Computed values

formula, symmetry, case, lab value, theory, result
AgAu5, "P-62m, No. 189", -, -, DFT (PBEsol), lattice constant a 4.952 Å; lattice constant c 4.784 Å; density 17.86 g/cm³; mean distance to the nearest neighbour 2.858 Å
K2AgCl, Cmcm, -, -, r2SCAN meta-GGA, lattice constant a 4.505 Å; lattice constant b 25.85 Å; lattice constant c 4.651 Å; density 2.716 g/cm³; mean distance to the nearest neighbour 3.026 Å; shortest distance from Cl to its first shell of neighbours 3.101 Å
MnP-type PdGe, "Pnma, No. 62", -, "a = 5.782, b = 3.481, c = 6.259 Å (on the paper's own axes)", r2SCAN meta-GGA, lattice constant a 5.753 Å; lattice constant b 3.583 Å; lattice constant c 6.265 Å; density 9.209 g/cm³; mean distance to the nearest neighbour 2.492 Å; shortest distance from Pd to its first shell of neighbours 2.492 Å
MnFe5Pd2, Pmmm, +1% biaxial strain in the (001) plane, -, r2SCAN meta-GGA, lattice constant a 4.176 Å; lattice constant b 4.232 Å; lattice constant c 6.020 Å; density 8.539 g/cm³; mean distance to the nearest neighbour 2.555 Å; shortest distance from Fe to its first shell of neighbours 2.525 Å
rhodochrosite (MnCO3), -, uniaxially strained by +1% along [0001], "unstrained MnCO3 (R-3c): a = 4.773, c = 15.642 Å (295 K, diffraction); unstrained MnCO3 (rhombohedral, R-3c): density 3.7 g/cm³ (single crystal)", r2SCAN meta-GGA, lattice constant a 4.763 Å; lattice constant c 15.67 Å; density 3.720 g/cm³; mean distance to the nearest neighbour 1.471 Å; shortest distance from O to its first shell of neighbours 1.292 Å; longest distance from O to its first shell of neighbours 1.292 Å
Cd6ZnBa, "P4/mmm, No. 123", -1% biaxial strain parallel to (110), -, r2SCAN meta-GGA, lattice constant a 4.708 Å; lattice constant c 9.188 Å; density 7.153 g/cm³; mean distance to the nearest neighbour 2.897 Å; shortest distance from Zn to its first shell of neighbours 2.783 Å; longest distance from Zn to its first shell of neighbours 2.783 Å
ilmenite-type NbLiO3, "R-3, No. 148", uniaxially strained by +0.75% along [1-100], "unstrained NbLiO3 (R-3): a = 5.212, c = 14.356 Å (powder, Powder X-ray Rietveld refinement); unstrained NbLiO3 (point group 3m, R3c): density 4.7 g/cm³ (single crystal)", HSE06 hybrid DFT, lattice constant a 5.219 Å; lattice constant c 14.27 Å; density 4.401 g/cm³; mean distance to the nearest neighbour 1.928 Å; shortest distance from Nb to its first shell of neighbours 1.873 Å; longest distance from Nb to its first shell of neighbours 2.123 Å
HfSnO4, I-4m2, -, -, r2SCAN meta-GGA, lattice constant a 3.959 Å; lattice constant c 10.59 Å; density 7.230 g/cm³; mean distance to the nearest neighbour 2.048 Å